DFT results

formula, symmetry, system, experimental value, theory, remark, calculated band gap [eV]
LiZn3B, P6/mmm, at 12 GPa, -, PBEsol, -, 0.00
Ba1 O6 Pb1 Sn2, "P4/mmm, no. 123", -, -, LDA, -, 1.01
rhombohedral Al4C3, -, -, band gap = 3.0 eV (approximate value), HSE06@PBE, -, 2.28
Mn1 O2 Zn1, "P3m1, no. 156", -0.8% uniaxial strain parallel to [1-100], -, PBEsol, not the ground state, 0.00
Ga3 In1 O6, "Cm, no. 8", under biaxial strain of +2.4% in the (100) plane, (In0.25Ga0.75)2O3 (alloy): band gap = 4.55 eV (PLD film), vdW-DF-C09, -, 1.17
Hf1 O6 Pb2 Ti1, "P4mm, no. 99", -, -, r2SCAN, -, 2.82
rock-salt SnSb, Fm-3m, -0.5% uniaxial strain along [001], "unstrained SnSb (alloy, R-3m): band gap = 0 eV (metallic, no gap)", LDA, -, 0.00
hexagonal Ni2In, P63/mmc, at 8 GPa, -, rev-vdW-DF2, -, 0.00
Sn2GeSiO8, I-4, -0.75% biaxial strain in the (100) plane, -, PBEsol, -, 1.64
Bi1 K1 O6 Ti2, "Fm-3m, no. 225", fixed KBiZr2O6 cell, "unstrained K0.5Bi0.5TiO3 (alloy, P4mm): optical gap = 3.01 eV (ceramic, direct, UV-visible)", HSEsol, -, 2.00
Hf1 S5 Se1 Sn2, -, "2D form, -2.4% in-plane biaxial strain", -, PBE0@PBE, -, 2.05
Cd2 S1 Se1, "P-4m2, no. 115", -, -, HSEsol, -, 1.55
S4 V1 Zr1, "P-6m2, no. 187", -, -, LDA, -, 0.00
Bi1 Ge2 In1 Se5, "P3m1, no. 156", -, -, PBEsol, -, 0.00
Al1 In2 Sb3, "P3m1, no. 156", -, -, PBEsol, doubtful: the gap is so narrow that the bands may be crossed or inverted, 0.13
Mg1 O6 Sc2 Zr1, "P2_1/c, no. 14", -, -, HSE06, -, 5.50
Ti4Co7Ge6, Im-3m, "+2% uniaxial strain along [111], other dimensions held", -, PBEsol, -, 0.00
Cl6 Sn1 Tl2, "Fm-3m, no. 225", at a pressure of 1 GPa, -, HSE06, "doubtful: the step to a band edge, which was taken from another method's bands, may not hold here", 3.48
Cd2 Hg1 Mg1 Te4, "Cm, no. 8", -, -, PBEsol, -, 0.65
L10 AuPd, -, -, -, WC, -, 0.00
As1 Ga2 P1, "Pmn2_1, no. 31", -, "As1 Ga2 P1 (alloy, F-43m): band gap = 2.0 eV (300 K)", PBEsol, -, 1.03
BaCaHf2O6, P4/mmm, on the lattice of SrCaHf2O6, -, PBE0@PBE, -, 6.21
Pb1 Se1, "P6_3/mmc, no. 194", -, "Pb1 Se1 (rocksalt, Fm-3m): band gap = 0.26 eV (direct)", HSE06@PBE, -, 1.57
HfSi4C5, P3m1, on the lattice of GeSi4C5, -, PBE, -, 1.04